RbNaFeO$_{2}$ [C2/c] by PBE+U => heat of formation -1.5 eV per atom
Al2SeS [P-6m2], on the lattice of Ga2SeS by HSE06@PBE => calculated smallest direct gap 2.924 eV
PdCoSi$_{4}$ [P4/mmm], biaxially strained by +1.5% in the (001) plane by PET-OMAD-S (machine-learned potential) => lowest zone-centre optic mode frequency (negative when imaginary) 142.2 1/cm
Fe2AsBr [No. 166], keeping the Fe2PBr lattice by AM05 (remark: doubtful) => density of states within about 0.2 eV of the Fermi energy 0.857 states/eV per atom, spin polarization near the Fermi level -56.31 %
Cd$_{4}$Se$_{3}$Te [P3m1], biaxially strained by +1.2% in the (0001) plane by PET-OMAD-S (machine-learned potential) => E$_{strain}$ 2.078 meV/atom, half-trace of the in-plane stress tensor (compression negative) 0.921 GPa
Mg3ZnO4 [R-3m] by PBE+D3(BJ) => volume 9 Å^3/atom
NbN [Fm-3m] by rev-vdW-DF2 => volume 11 Å^3/atom [experiment: volume = 10.47 Å³/atom (diffraction)]
orthorhombic nickel germanide [Pnma], ε_[100] = -0.8%, uniaxial by r2SCAN => volume 13 Å^3/atom [experiment: unstrained NiGe (Pnma): volume = 13.40 Å³/atom (diffraction)]
ZrNbO$_{4}$ [Pmmn] by revTPSS (remark: doubtful: it includes the strain energy of another functional's geometry) => heat of formation -2.8 eV per atom
HfTa5N6 [P-31m], on the lattice of Ta5MoN6 by LDA => density of states within about 0.4 eV of the Fermi energy 0.283 states/eV per atom
HfTiS$_{4}$ [P2$_{1}$/m] by PBE => heat of formation -1.4 eV per atom
MoPAs [Cm] by SevenNet-0 (machine-learned potential) => heat of formation -0.4 eV per atom
NbO2 [I41/amd] by PBE => volume 12 Å^3/atom [experiment: NbO2 (I41/a): volume = 11.72 Å³/atom (diffraction)]
Hf2ZrTiO8 [P2/m], +1.5% uniaxial strain along [001] by r2SCAN => volume 12 Å^3/atom
K$_{4}$HgP$_{2}$ [R$\bar{3}$m] by SCAN => calculated smallest direct gap 1.417 eV
Sm3Mn2GeSi [Pbcm] by PBE => volume 21 Å^3/atom
SrGa2As2 [P21/c] by PET-OMat-S (machine-learned potential) => incompressibility 40 GPa
delta-molybdenum mononitride [P6$_{3}$mc], ε_[0001] = -2%, uniaxial by r2SCAN => volume 10 Å^3/atom [experiment: unstrained MoN (P63mc): volume = 10.01 Å³/atom (diffraction)]
In$_{4}$As$_{3}$P [P$\bar{4}$3m], uniaxial [001] strain of +2.25%, laterally clamped by PBE => nearest-neighbor distance averaged over all atoms 2.646 Å, minimum first-shell distance around In 2.623 Å, longest In bond length in the first coordination shell 2.685 Å
Na$_{6}$CdBr$_{8}$ [Fm$\bar{3}$m], lattice fixed to that of Na$_{6}$CdCl$_{8}$ by r²SCAN+D3(BJ) => calculated bandgap 3.9 eV
RbNaCuBr4 [I-4m2] by PBEsol => total magnetic moment per atom 0.1 μB/atom
SrAl$_{2}$ZrO$_{6}$ [P4/mmm], at p = 6 GPa by PBEsol => hole effective mass (harmonic mean over directions) 0.768 mₑ
Ag2In3 [C2/m], at 1 GPa by r2SCAN (remark: doubtful: the k-mesh, or the interpolation on it, may be too coarse) => density of states within about 0.2 eV of the Fermi energy 0.337 states/eV per atom
AgMn3N [No. 115], +2% isotropic strain within the (001) plane by PBEsol => a-axis lattice constant 3.988 Å, c 3.750 Å, volumetric mass density 7.984 g/cm³, nearest-neighbor distance averaged over all atoms 2.086 Å, minimum first-shell distance around Ag 2.692 Å, longest Ag bond length in the first coordination shell 2.820 Å